Calculated properties

| crystal | space group | case | functional | remark | calculated E$_{g}$ [eV] | lab value |
|---|---|---|---|---|---|---|
| WHfO$_{4}$ | Pc, monoclinic | - | PW91 | - | 0.00 | - |
| Ba2ZrTiO6 | Fm-3m | - | GW (G0W0 from PBE) | - | 3.65 | Ba2ZrTiO6 (alloy, Pm-3m): band gap 3.3 eV (diffuse reflectance) |
| TiSi$_{5}$N$_{8}$ | I$\bar{4}$, tetragonal | - | B3LYP | - | 4.56 | - |
| SnO | P63mc | - | r²SCAN+rVV10 | - | 1.20 | SnO (P4/nmm): band gap 0.7 eV (indirect, optical absorption) |
| HfMgO$_{3}$ | Pm$\bar{3}$m, cubic | - | HSE06@PBE | - | 2.22 | - |
| K$_{2}$Se$_{3}$ | Cmc2$_{1}$, orthorhombic | (010) plane strained biaxially by -2% | DFT (PBE) | - | 0.68 | - |
| PbSnSeTe | P2$_{1}$/m, monoclinic | - | HSE06 hybrid DFT | doubtful: the step to a band edge, which was taken from another method's bands, may not hold here | 0.31 | - |
| Ta$_{2}$HfC$_{2}$Si | P$\bar{3}$m1, trigonal | under an applied pressure of 2.5 GPa | DFT (PBEsol) | - | 0.00 | - |
| ordered Sn$_{0.125}$Ge$_{0.875}$ | Amm2, orthorhombic | uniaxial strain ε = -1% along [100] | DFT (PBEsol) | - | 0.00 | Sn0.125Ge0.875 (alloy, Fd-3m): band gap 0.46 eV (film, 295 K, photoluminescence peak) |
| Ge4SSe2Te | Pm | -2% uniaxial strain along [100] | DFT-LDA | - | 0.55 | - |
| monoclinic Na$_{2}$CO$_{3}$ | - | (001) plane strained biaxially by +1.5% | PBE0@PBE | - | 6.42 | - |
| HfSnO$_{4}$ | Cmmm, orthorhombic | - | r2SCAN meta-GGA | - | 3.05 | - |